A neutral Al interstitial in CaAu8Al4 in C2/m (26-atom cell) was studied in r²SCAN+SOC, where its density of states within about 0.4 eV of the Fermi level equals 0.285 states/eV per atom.
Within mBEEF, a Si_Ga center (10-fold site) in rhombohedral Ga4Ir2Sc in R-3m, No. 166 (1 in 16) (remark: doubtful: it includes the strain energy of another functional's geometry) is found to have a substitution energy of -0.1 eV.
Within GGA-PBEsol, monoclinic BiK4S4Sb3Se4 in Cm, No. 8 is found to have a volume of 27 Å³/atom.
The (100) surface of Hf4Rh3Zn in I4/mmm (9.2 Å film) was studied in r²SCAN, where its mean distance to the nearest neighbour equals 2.658 Å, its distance between the film's outermost nuclei equals 7.305 Å and its shortest distance between two atoms equals 2.567 Å.
As measured, FO3ScSr2 (K2MgF4-type layered perovskite, I4/mmm) has a band gap of 5.38 eV (powder, diffuse reflectance spectroscopy). tetragonal FO3ScSr2 in P4/nmm, No. 129 was studied in r²SCAN, where its calculated band gap equals 4.3 eV.
A Cl_S center (4-fold site) in rhombohedral S8Zr5 in R-3m, No. 166 (1 in 32) was studied in r²SCAN+SOC (remark: doubtful: the cells may differ in a second way, such as a distortion that only some of them made, so their differences needn't come from the stated change), where its density of states within about 0.4 eV of the Fermi level equals 0.352 states/eV per atom.
A 2D form of monoclinic GeIn4SnTe8 in C2/m, No. 12 (1 layer) was studied in optB88-vdW (remark: doubtful: it includes the strain energy of another functional's geometry), where its formation energy equals -0.2 eV/atom.
Experimentally, Al3Zr (I4/mmm) has a volume of 17.26 Å³/atom (diffraction). L12 Al3Zr was studied in PET-OMat-S (machine-learned potential), where its volume equals 17 Å³/atom.
A W_Pd⁰ center (site 4 of 5) in tetragonal MnPd14W in P4/mmm, No. 123 (32-atom cell) was studied in HISS (remark: doubtful: the cells may be in different spin or electronic states, so their differences needn't come from the stated change), where its density of states within about 0.4 eV of the Fermi level equals 0.476 states/eV per atom, its spin polarisation near the Fermi level equals -6.63 % and its net spin moment of the cell equals 8.072 μB.
Within DFT-LDA, tetragonal AlSc2Y in P4mm, No. 99 (remark: doubtful: it includes the strain energy of another functional's geometry) is found to have a formation energy of -0.2 eV/atom.
Within vdW-DF-cx, L12 MnNi3 in Pm-3m, No. 221 (remark: doubtful: the average over energy may be far from the value at the Fermi level itself, and can even change the other way) is found to have a density of states within about 0.4 eV of the Fermi level of 1.191 states/eV per atom and a spin polarisation near the Fermi level of 13.02 %.
Within HSE, a (11-20) slab of trigonal AlN2Ta in P3m1, No. 156 (4.7 Å film) (remark: doubtful) is found to have a calculated band gap of 0.6 eV.
Within HSE, a Co_Fe center (next to 6 Fe, 4 Ti and 4 Zr) in tetragonal Fe3Ti2Zr in P4/mmm, No. 123 (1 in 12) (remark: doubtful) is found to have a net spin moment of the cell of 12.82 μB.
rhombohedral PtSe6Sn2 in R-3, No. 148 was studied in vdW-DF3-opt2, where its calculated band gap equals 0.4 eV.
A 2D form of triclinic ClHgTe in P-1, No. 2 (4 layers) was studied in DFT-LDA, where its electron affinity equals 4.9 eV.
A V_Zr⁰ center in tetragonal CuNiZr4 in P4/mcc, No. 124 (24-atom cell, from the pure elements) was studied in MACE-MPA-0 (machine-learned potential), where its formation energy equals 2.4 eV.
Within r²SCAN, a V_Ag⁰ center (site 3 of 4) in monoclinic Ag5Al7 in Pm, No. 6 (24-atom cell, Al-rich) is found to have a formation energy of 0.6 eV.
monoclinic Cu9Ti in C2/m, No. 12 was studied in SG4 (remark: doubtful: it includes the strain energy of another functional's geometry), where its formation energy equals 0.0 eV/atom.
Within r²SCAN, a neutral Fe vacancy (next to 3 Co and 5 Fe) in Fe6Co in R-3m (28-atom cell, Co-rich) (remark: doubtful: it includes the strain energy of another functional's geometry) is found to have a formation energy of 2.3 eV.
Within r²SCAN, the (100) surface of ThCuAsO in P4/nmm (3.9 Å film) (remark: doubtful: the gap is so narrow that the bands may be crossed or inverted) is found to have a calculated band gap of 0.1 eV.
A Cd_Bi center in cubic BiSbZr6 in Pm-3, No. 200 (1 in 4) was studied in r²SCAN, where its lattice constant a equals 5.644 Å, its mean distance from the doped site to its 12 nearest neighbours equals 3.153 Å and its change in volume per atom equals -0.341 %.
A V_Zn⁰ center in hexagonal AuBa4Rh2Zn in P-6m2, No. 187 (32-atom cell, from the pure elements) was studied in BEEF-vdW (remark: doubtful: it includes the strain energy of another functional's geometry), where its formation energy equals 1.1 eV.
Within BLYP, the (110) surface of ScZrZn2 in P4/mmm (11.5 Å film) is found to have a density of states within about 0.2 eV of the Fermi level of 0.963 states/eV per atom.
Within r²SCAN, a (10-10) slab of rhombohedral TaW6 in R-3, No. 148 (6.8 Å film) is found to have a work function of 4.6 eV.
Ba2CdSb2 in Cmc21 was studied in r²SCAN, where its volume equals 39 Å³/atom.
Within GAM, a (110) slab of tetragonal GaNi4Pt4 in I4/mmm, No. 139 (11.1 Å film) (remark: doubtful) is found to have a work function of 5.1 eV.
Within r²SCAN, the (001) surface of Ca2PN3 in Cmce (16.8 Å film) is found to have an electron affinity of 1.3 eV.
A (010)-oriented slab of CaTe3Y2 (about 9 Å thick) was studied in HSE, where its work function equals 2.6 eV.
A Hf_Y center in orthorhombic Ir2Si2Y in Cmme, No. 67 (1 in 6) was studied in GGA-PBEsol, where its density of states within about 0.4 eV of the Fermi level equals 0.449 states/eV per atom.
Mn substituting for Cd (site 5 of 5) in Cd8Se3Te5 in Cm (1 in 16) was studied in rMS-RPBEl (remark: doubtful: it includes the strain energy of another functional's geometry), where its substitution energy equals 0.1 eV.
Within HSE, a Sb_As center (9-fold site) in hexagonal As4Rh6Sc in P-6m2, No. 187 (1 in 12) is found to have a substitution energy of 0.4 eV.
A (110) slab of cubic HfPdZn2 in F-43m, No. 216 (6.7 Å film) was studied in GGA-PBEsol, where its density of states within about 0.2 eV of the Fermi level equals 0.692 states/eV per atom.